Simulation summary

SCAN run on CoIrW₂ (No. 139), using the W₂IrRh cell parameters finished: density of electronic states g(E) within roughly 0.2 eV on either side of the Fermi level = 0.462 states/eV per atom, Fermi-surface average of vF = 6.149 10⁵ m/s, spin polarization near EF = -13.06 %, maximum local spin moment = 1.100 Bohr magnetons
OFR2 run on PbPt₄Ti₄Si₃ (No. 121) (remark: doubtful) finished: electron effective mass m* = 0.68 m_0
PET-OMat-S+D3(BJ) (machine-learned potential) run on monoclinic GaTe (No. 12), uniaxial strain ε = +4.5% along [010] finished: total energy per atom referenced to zero strain = 10.14 meV atom⁻¹, uniaxial stress (tension positive) = 2.354 GPa
DFT-PBEsol run on PdYLiGe (No. 216) (remark: doubtful) finished: εs = 27
DFT-PBEsol run on ZnMgS₂ (No. 156), uniaxial strain ε = +3% along [11̄00] finished: lowest optical phonon frequency at Γ (imaginary shown as negative) = 73.37 cm-1, mean κ_lat (T = 300 K) = 13.96 W m-1 K-1, κL (⊥ c, 300 K) = 15.09 W m-1 K-1, κL,c(300 K) = 11.68 W m-1 K-1, directionally averaged lattice thermal conductivity at 300 K without isotope scattering = 14.49 W m-1 K-1
MACE-MPA-0 (machine-learned potential) run on AlCu₃ (No. 25) finished: E_form = -0.2 eV atom⁻¹ [measured: AlCu3 (phase not stated): formation enthalpy -16.8 kcal/mol (298 K)]
PET-MAD-S 1.6 (machine-learned potential) run on ZnCuAgGeTe₄ (No. 82) finished: elastic stiffness coefficient c44 = 27.14 GPa, Poisson's ratio (Voigt–Reuss–Hill average) = 0.327, longitudinal wave speed cL in a polycrystal = 3.521 km/s, aggregate shear-wave velocity VS = 1.784 km/s, Debye temperature ΘD from the average sound velocity = 193.9 K
GFN1-xTB (tight binding) run on Nb (Fddd), at 6 GPa finished: lowest optical phonon frequency at Γ (imaginary shown as negative) = 45.82 cm-1
BEEF-vdW run on Cd3ZnS3Te (P3m1), +3% biaxial strain in the (0001) plane (remark: without LO-TO splitting) finished: ω_max(Γ) = 295 cm-1
HISS run on NaBZrO4 (I-4) finished: calculated lowest direct band-gap energy E_dir = 6.869 eV, hole effective mass (harmonic mean over directions) = 2.761 m_0, G_Hill = 30.90 GPa, modulus of elasticity (Hill average) = 78.60 GPa, elastic stiffness coefficient c11 = 112.5 GPa, elastic stiffness coefficient c12 = 32.58 GPa
DFT-HSE06 run on antiperovskite InLu₃N (No. 221) finished: volume = 21 A^3/atom [measured: volume 20.39 Å³/atom (diffraction)]
DFT-r2SCAN run on CdZn₂CoMg₂ (No. 12) finished: average nearest-neighbor distance at the 12-coordinate Cd site = 2.842 Å
DFT-r2SCAN run on Ga₂Cu₂ZrY (No. 187) (remark: without LO-TO splitting) finished: ω_max(Γ) = 233 cm-1
DFT-r2SCAN run on TlKRb₂Br₄ (No. 10) finished: E_form = -1.8 eV atom⁻¹
MACE-MPA-0 (machine-learned potential) run on TaZr₂C₂N (No. 139) finished: G_Hill = 179.1 GPa, modulus of elasticity (Hill average) = 444.6 GPa, elastic stiffness coefficient c11 = 539.5 GPa, elastic stiffness coefficient c12 = 193.6 GPa, elastic stiffness coefficient c13 = 139.4 GPa, elastic stiffness coefficient c33 = 553.7 GPa
r2SCAN+D4 run on CdZn₂MgCa (No. 119) finished: calculated electronic band gap = 0.0 eV
DFT-HSE06 run on Ti₂ZrTa₃N₆ (No. 123) finished: volume = 10 A^3/atom
PET-OMat-S (machine-learned potential) run on AlInLa (No. 194) finished: elastic stiffness coefficient c44 = 51.57 GPa, Poisson's ratio (Voigt–Reuss–Hill average) = 0.219, longitudinal wave speed cL in a polycrystal = 4.149 km/s, aggregate shear-wave velocity VS = 2.489 km/s, Debye temperature ΘD from the average sound velocity = 275.7 K
r2SCANh run on Ga₂In₂AsSb₃ (No. 25), -2% (100) biaxial strain finished: calculated electronic band gap = 0.3 eV
DFT-r2SCAN run on AlCu₂LaMg (No. 119) (remark: without LO-TO splitting) finished: ω_max(Γ) = 287 cm-1
DFT-PBEsol run on BaO₂ (No. 63), uniaxial strain ε = -1.2% along [010] finished: lattice constant c = 5.163 Å, crystallographic density Dx = 4.731 g cm⁻³, mean NN distance = 1.852 Å, smallest first-neighbour distance of oxygen = 1.475 Å, maximum distance from O to its first-shell neighbors = 1.475 Å [measured: unstrained BaO2 (tetragonal, I4/mmm): density 5.43 g/cm³]
DFT-r2SCAN run on SnPbLi₂Cl₆ (No. 146) finished: calculated lowest direct band-gap energy E_dir = 4.030 eV
DFT-r2SCAN run on SrMgAg5 (I-4m2), -0.75% uniaxial strain along [001] (remark: without LO-TO splitting) finished: ω_max(Γ) = 263 cm-1
DFT-PBEsol run on CuNi2AuN (P4/mmm) finished: E_form = 0.0 eV atom⁻¹